Simulation summary

crystal	symmetry	observed	method	remark	calculated band gap [eV]
Ba4AuI2Br	P2/m	-	HSE06	-	0.0
palladium platinum selenide (PdPt4Se8)	R-3m, rhombohedral	-	HSE06	-	0.0
strontium copper indium telluride (SrCuInTe3)	P21/m, monoclinic	-	HSE06	-	0.7
mercury cadmium selenide (HgCdSe2)	R3m, rhombohedral	-	GW (G0W0 from HSE06)	-	0.8
potassium actinium rhodium oxide (K2Ac2RhO7)	R-3c, rhombohedral	-	HSE06	-	1.2
Sc6InS4	Cmcm	-	HSE06	-	0.0
iron gallium germanide (Fe14GaGe)	Cmmm, orthorhombic	-	r²SCAN	-	0.0
cobalt iridium telluride (CoIr2Te6)	C2/m, monoclinic	-	r²SCAN	-	0.0
BeGa2Te4	I-4	-	HSE06	-	1.6
uranium oxide (U3O8)	Cmmm, orthorhombic	U3O8 (Amm2): band gap = 1.89 eV (film, UV-vis spectroscopy)	HSE06	-	2.6
C18H20N4O4	P1, triclinic	-	r²SCAN+rVV10	-	2.2
KLaP2S6	P21/c	-	r²SCAN	-	3.1
Ca-Ru-Sn compound CaRu4Sn6	I-42m, tetragonal	-	r²SCAN	-	0.0
strontium calcium telluride (SrCaTe2)	R-3m, rhombohedral	-	HSE06	-	2.3
K8I3Br4Cl	R-3m, rhombohedral	-	HSE06	-	5.1
potassium dysprosium scandium telluride (K3DySc2Te6)	C2/m, monoclinic	-	HSE06	4f levels left out	1.7
CdS2O7	P21/c, monoclinic	-	HSE06	-	6.3
CsAsO3	P21/c	-	HSE06	-	5.5
magnesium platinum silicide (MgPt3Si2)	C2/m, monoclinic	-	HSE06	-	0.0
Li2RuO3	C2/m	Li2RuO3 (monoclinic dimerized honeycomb (valence bond crystal), P21/m): band gap = 0.11 eV (single crystal, 300 K, infrared reflectance with Tauc-Lorentz fit)	HSE06	-	1.7
RbNaIn2Br8	I-4m2	-	r²SCAN+rVV10	-	3.4
calcite-type GaBO3	R-3c, rhombohedral	-	HSE06	-	6.3
C12H12NaO12Tb	C2221, orthorhombic	-	r²SCAN+rVV10	4f levels left out	3.0
C10H21NO3	P21, monoclinic	-	HSE06	-	6.6
magnesium cadmium selenide (Mg2CdSe3)	Cc, monoclinic	-	HSE06	-	2.9
lead nickel fluoride (PbNi2F9)	C2, monoclinic	-	HSE06	-	1.3
cesium ruthenium sulfide (CsRuS2)	C2/m, monoclinic	-	HSE06	-	1.1
Mg6MnO8	Fm-3m	-	HSE06	-	4.5
double perovskite Ba2LiIO6	-	-	HSE06	-	4.2
sodium lanthanum neptunium telluride (Na3La2NpTe6)	C2/m, monoclinic	-	HSE06	-	1.8
calcium niobium oxide (CaNb3O8)	Cm, monoclinic	-	HSE06	-	0.6
mercury palladium rhodium oxide (HgPdRh2O6)	Cmmm, orthorhombic	-	HSE06	-	0.0